Calculated properties

At the PET-OMAD-S (machine-learned potential) level, Hg2MgS3 (Immm) (on the lattice of MgCd2S3) (remark: without LO-TO splitting) shows a highest phonon wavenumber at q = 0 (without LO–TO splitting) of 256 1/cm. At the AM05 level, AgCs4I3 (Cmmm) (at 2 GPa) shows a cell volume per atom of 49.3 A^3/atom. According to DD-RSH-CAM, TiLi2N2 (P-3m1) (+2.4% uniaxial strain along [1-100], other dimensions held) has a theoretical energy band gap of 2.18 eV. According to PBEsol, MoZrTaP3 (R3) has a ΔEf of -1.02 eV/atom. According to optPBE-vdW, 3R graphite (C) (at 3 GPa) has a cell volume per atom of 8.5 A^3/atom. Measurements on C (R-3m) at ambient pressure find a volume of 8.74 Å³/atom (diffraction). At the PET-MAD-S 1.6 (machine-learned potential) level, RhKTe2 (R-3m) shows a cell volume per atom of 28.0 A^3/atom. According to r²SCAN, ordered GaP0.25As0.5Sb0.25 (I-4) has a cell volume per atom of 23.5 A^3/atom. According to PBEsol, ordered Mg0.5Hg0.5S0.25Se0.75 (P3m1) (remark: without LO-TO splitting) has a highest phonon wavenumber at q = 0 (without LO–TO splitting) of 344 1/cm. At the PBEsol level, FeRuRhGe (F-43m) shows a ΔEf of -0.23 eV/atom. According to PET-OMAD-S (machine-learned potential), CdZn2S3 (I-4m2) has a Hill-averaged shear modulus GH of 26.94 GPa, an isotropic Young's modulus in the Voigt–Reuss–Hill (VRH) scheme of 71.60 GPa, an elastic stiffness coefficient c11 of 112.9 GPa, an elastic stiffness coefficient c12 of 35.34 GPa, an elastic stiffness coefficient c13 of 59.27 GPa and an elastic stiffness coefficient c33 of 94.55 GPa. At the PET-OMat-S (machine-learned potential) level, ordered TiGa0.5Al1.5 (Cmmm) (remark: without LO-TO splitting) shows a highest phonon wavenumber at q = 0 (without LO–TO splitting) of 340 1/cm. At the HISS level, CdPtSn2O6 (Cmmm) (at 1.5 GPa) shows a cell volume per atom of 12.2 A^3/atom. According to r²SCAN, BaTeBr (Immm) has a D_calc of 4.765 g/cm³, an average nearest-neighbor distance of 3.122 Å, a cell parameter a of 4.863 Å, a b lattice parameter of 6.272 Å, a c-axis lattice parameter of 15.76 Å and an average distance from the Te site to the atoms in its nearest-neighbour shell of 2.799 Å. According to PBEsol, β-MoB (Cmcm) (-0.5% biaxial strain in the (010) plane) has a theoretical energy band gap of 0.00 eV. Experimentally, unstrained MoB (β, Cmcm) has a band gap of 0 eV (metallic, no gap). At the LDA level, BaZn2Ni (R3m) shows a cell volume per atom of 20.2 A^3/atom. According to PBEsol, MgAgCl3 (R-3) has a softest optical mode frequency at q = 0 (negative if unstable) of 29.69 1/cm, an orientationally averaged electronic relative permittivity εr,∞ of 3.659, a long-wavelength index of refraction (isotropic average) of 1.913 and a birefringence (ne − no) of -0.022. At the r2SCAN+rVV10 level, GeBi4Te7 (P-3m1) (-1.6% uniaxial strain along [11-20]) shows a cell volume per atom of 33.3 A^3/atom. At the GFN1-xTB (tight binding) level, ordered Ge0.125Si0.875 (Cm) (-2.4% biaxial strain in the (001) plane) shows a cell volume per atom of 21.6 A^3/atom. According to HSE06, AgLaOSe (P4/nmm) (+1% uniaxial strain along [001]) has a theoretical energy band gap of 2.16 eV. At the r²SCAN level, tetragonal scheelite NbLuO4 shows a harmonic mean of the directional hole effective masses of 2.060 mₑ. According to r²SCAN, PtTiZr (I4mm) has an intrinsic resistivity at 300 K of 26.5 micro-ohm cm. According to r²SCAN, PbIn2Cl6 (R3) (on the lattice of In2PbBr6) has an average nearest-neighbor distance of 2.653 Å and an average distance from the Cl site to the atoms in its nearest-neighbour shell of 2.794 Å. At the r2SCAN+D3(BJ) level, ordered YBr2I0.5Cl0.5 (Cm) shows a ΔEf of -2.34 eV/atom. At the HSE06 level, V3NbTa (Cm) (at 12 GPa) shows a theoretical energy band gap of 0.00 eV.